Compound & Space group & System & Theory & Remark & Result & lab value \\
\hline
Al5As3N2 & I-4m2, tetragonal & using the Ga5N2As3 cell parameters & PBEsol0 & - & computed Eg (direct) 2.482 eV & - \\
AuBa2N & R3m, rhombohedral & - & r2SCAN+rVV10 & doubtful: it includes the strain energy of another functional's geometry & E_f -0.73 eV per atom & - \\
AuGaZr & F-43m, cubic & - & SevenNet-l3i5 (machine-learned potential) & - & shear modulus (VRH average) 24.02 GPa; Hill-averaged Young's modulus 67.11 GPa; c11 141.0 GPa; c12 92.53 GPa; c44 23.87 GPa; ν_VRH 0.397 & - \\
CSiSn8 & I-4, tetragonal & - & PET-OMAD-S (machine-learned potential) & - & cell volume per atom 28.4 Å^3/atom & - \\
Ge2Hg2Sr & I4/mmm, tetragonal & - & rev-vdW-DF2 & - & cell volume per atom 25.9 Å^3/atom & - \\
BrCN & Pmmn, orthorhombic & pressurized to 2 GPa & LDA & without LO-TO splitting & ω_max(Γ) 2198 cm-1 & BrCN (Pmmn) at ambient pressure: highest zone-centre phonon 2190 cm⁻¹ (polycrystal, 78 K, Raman) \\
MoTa3W4 & P4/mmm, tetragonal & - & HSE & without LO-TO splitting & ω_max(Γ) 265 cm-1 & - \\
BaBi2Se4 & R-3m, rhombohedral & using the BaBi2S4 cell parameters & HSE & - & computed Eg 1.02 eV & - \\
CaS4Sr3 & P4/mmm, tetragonal & (100)-plane biaxial strain: +3%, cell clamped out of plane & r2SCAN+D3(BJ)-ATM & - & static dielectric constant 12.9 & - \\
Hf2N & R-3m & - & GGA-PBEsol & - & lattice parameter a 3.194 Å; unit-cell parameter c 15.39 Å; crystal density 13.59 g/cm³; ⟨dNN⟩ 2.216 Å & - \\
Al2As3In2Sb & P-4m2, tetragonal & +1.5% strain applied along the [001] axis & r2SCAN+SOC & - & cell volume per atom 27.1 Å^3/atom & - \\
BaLi2Se2SnTe2 & Fmm2, orthorhombic & - & r²SCAN & - & conduction-band effective mass 0.40 m_0 & - \\
Ca4ClIN2 & P-6m2, hexagonal & - & MACE-MPA-0+D3(BJ) (machine-learned potential) & without LO-TO splitting & ω_max(Γ) 425 cm-1 & - \\
Ru & - & - & LDA & without LO-TO splitting & ω_max(Γ) 271 cm-1 & - \\
N2PRb & Fd-3m, cubic & - & r²SCAN & without LO-TO splitting & ω_max(Γ) 1284 cm-1 & - \\
Pd4InGaAl4 & C2/m & - & r2SCAN+rVV10 & - & N(E) within ~0.4 eV of EF 0.237 states/eV per atom; Pd2GaAl2–Pd2InAl2 mixing energy (P-3m1 endmembers as reference) 4.334 meV per atom & - \\